First-principles data

Calculations on Mn2NiO3 [P-3m1, #164] (-2.4% uniaxial strain along [0001]) with PBEsol yield a unit-cell parameter a of 3.095 Å, a c lattice constant of 6.946 Å, a ρ of 6.243 g cm⁻³, a ⟨dNN⟩ of 2.101 Å, a minimum first-shell coordination distance d_min of O of 2.073 Å and a d_max from O to its first coordination shell of 2.187 Å. With PBE, we obtain for CdZnTe2 [P-4m2, #115] (+1.6% uniaxial strain along [001]) a unit-cell parameter a of 4.484 Å, a c lattice constant of 6.543 Å, a ρ of 5.465 g cm⁻³, a ⟨dNN⟩ of 2.739 Å, a minimum first-shell coordination distance d_min of Zn of 2.701 Å and a d_max from Zn to its first coordination shell of 2.701 Å. With r²SCAN, we obtain for pyrophanite (MnTiO3) (-1.5% biaxial strain in the (0001) plane) a unit-cell parameter a of 5.046 Å, a c lattice constant of 14.42 Å, a ρ of 4.726 g cm⁻³, a ⟨dNN⟩ of 1.916 Å, a minimum first-shell coordination distance d_min of O of 1.876 Å and a d_max from O to its first coordination shell of 2.229 Å. In the lab, unstrained MnTiO3 (pyrophanite, R-3) shows a density of 4.58 g/cm³ (calculated from lattice constants, X-ray cell). In the lab, unstrained MnTiO3 (R-3) shows a = 5.139, c = 14.283 Å (diffraction). With PBEsol, we obtain for SnSi3Ge4 [P-43m, #215] a unit-cell parameter a of 5.675 Å, a ρ of 4.483 g cm⁻³, a ⟨dNN⟩ of 2.440 Å, a minimum first-shell coordination distance d_min of Ge of 2.422 Å and a d_max from Ge to its first coordination shell of 2.572 Å. Calculations on V2TaNbO8 [Immm, #71] (+0.8% uniaxial strain along [001]) with PBE yield a unit-cell parameter a of 6.023 Å, a unit-cell edge length b of 6.622 Å, a c lattice constant of 6.787 Å, a ρ of 6.180 g cm⁻³, a ⟨dNN⟩ of 2.000 Å and a minimum first-shell coordination distance d_min of V of 1.989 Å. Calculations on Hf2Pb3C3Sn2 [R3m, #160] with LDA yield a unit-cell parameter a of 3.454 Å, a c lattice constant of 59.05 Å, a ρ of 10.23 g cm⁻³, a ⟨dNN⟩ of 2.379 Å, a minimum first-shell coordination distance d_min of Pb of 2.192 Å and a d_max from Pb to its first coordination shell of 2.246 Å. Calculations on GaAlN2 [Cm, #8] (+2% biaxial strain in the (100) plane) with PBEsol yield a unit-cell parameter a of 11.42 Å, a unit-cell edge length b of 3.210 Å, a c lattice constant of 7.606 Å, a ρ of 4.628 g cm⁻³, a ⟨dNN⟩ of 1.919 Å and a minimum first-shell coordination distance d_min of N of 1.894 Å. With PBEsol, we obtain for K3ZnH5 [I4/mcm, #140] (+1.5% biaxial strain in the (001) plane) a unit-cell parameter a of 7.458 Å, a c lattice constant of 10.89 Å, a ρ of 2.059 g cm⁻³, a ⟨dNN⟩ of 2.119 Å, a minimum first-shell coordination distance d_min of H of 1.644 Å and a d_max from H to its first coordination shell of 2.740 Å. In experiments on unstrained K3ZnH5 (I4/mcm), a = 7.582, c = 11.167 Å (diffraction). Calculations on AlBAs2 [I2_12_12_1, #24] (-1% uniaxial strain along [001]) with r²SCAN yield a unit-cell parameter a of 5.264 Å, a unit-cell edge length b of 5.373 Å, a c lattice constant of 20.25 Å, a ρ of 4.353 g cm⁻³, a ⟨dNN⟩ of 2.199 Å and a minimum first-shell coordination distance d_min of As of 2.121 Å. Calculations on CaSrHf2O6 [P4/mmm] with PBEsol yield a unit-cell parameter a of 5.769 Å, a c lattice constant of 4.079 Å, a ρ of 7.104 g cm⁻³ and a ⟨dNN⟩ of 2.208 Å. With rVV10, we obtain for FeBN2 [P-6m2, #187] a unit-cell parameter a of 2.827 Å, a ρ of 3.501 g cm⁻³ and a ⟨dNN⟩ of 1.632 Å. Calculations on rutile MgF2 [P4_2/mnm, #136] (-1.2% biaxial strain in the (001) plane) with PBEsol yield a unit-cell parameter a of 4.570 Å, a c lattice constant of 3.080 Å, a ρ of 3.217 g cm⁻³, a ⟨dNN⟩ of 1.962 Å, a minimum first-shell coordination distance d_min of Mg of 1.962 Å and a d_max from Mg to its first coordination shell of 1.996 Å. In experiments on unstrained MgF2 (P42/mnm), the density is 3.18 g/cm³ (Irtran 1). In experiments on unstrained MgF2 (tetragonal, P42/mnm), a = 4.621 Å.